Calculations on CrAu2Ni (I-4m2) (-3.6% uniaxial strain along [110]) with OFR2 yield a near-Fermi-level density of states (DOS, window half-width ≈ 0.4 eV) of 0.840 states/eV per atom and a highest spin magnetic moment among all atomic sites of 3.364 μB. Calculations on ScSiSe3 (R-3) (+4.5% biaxial strain in the (0001) plane) with GLLB-SC yield a calculated band gap of 2.62 eV. Calculations on Nb2Ni (P4/nmm) with GGA-PBEsol yield a K_0 of 197 GPa. With r²SCAN, we obtain for Ta9Ir (C2/m) (uniaxial strain ∥ [010]: +2%, transverse dimensions constant) a mean nearest-neighbour distance of 2.805 angstrom, a smallest first-neighbour distance of tantalum of 2.795 angstrom and a d_max from Ta to its first coordination shell of 3.339 angstrom. With rVV10, we obtain for Sn4H8N2S2 (C2/c) a frequency of the lowest Γ-point optical mode (negative values denote imaginary frequencies) of 23.78 cm-1. With HSE, we obtain for GeSi3C3Sn (P3m1) (-3% uniaxial strain along [0001], other dimensions held) a calculated band gap of 0.00 eV. With GGA-PBEsol, we obtain for Ti2Cu7 (C2/m) a Cu-site bond distance averaged over the first neighbor shell of 2.557 angstrom. With PET-MAD-S 1.6+D3(BJ) (machine-learned potential), we obtain for Sb2STe2 (P2/m) (+1% uniaxial deformation along [010]) an energy difference ΔE with respect to the unstrained lattice of 0.520 meV/atom and a tension-positive uniaxial stress of 0.529 GPa. Calculations on ε-NbN (P63/mmc) with GGA-PBEsol yield an atomic volume of 10.6 Å^3/atom. In the lab, NbN (Fm-3m) shows a volume of 10.47 Å³/atom (diffraction). With rVV10, we obtain for C18H12N4 (P-1) (+3% (001) biaxial strain) a conduction-band effective mass of 1.39 m_0. With PET-OMat-S (machine-learned potential), we obtain for Ti3NbZn8 (P3m1) a ΔE_f of -0.18 eV/atom. With GGA-PBEsol, we obtain for Ge2TeS3 (C2) (+1% uniaxial deformation along [010]) an optical transition energy (median) of 4.504 eV, an energy difference ΔE with respect to the unstrained lattice of 0.072 meV/atom and a tension-positive uniaxial stress of 0.197 GPa. With GGA-PBEsol, we obtain for NiCuAl4 (P3m1) an atomic volume of 13.9 Å^3/atom. Calculations on Ru3Ni2Al5 (P2/m) (+0.75% (001) biaxial strain) with r²SCAN yield an atomic volume of 12.8 Å^3/atom. With optB88-vdW, we obtain for NaYZn2Ga2 (P-3m1) (remark: doubtful: it includes the strain energy of another functional's geometry) a ΔE_f of -0.35 eV/atom. With PET-OMat-S (machine-learned potential), we obtain for Mn2Ni2PdCu (I4/mmm) (I4/mmm-ordered, unlike-pair fraction 67%) an atomic volume of 12.8 Å^3/atom.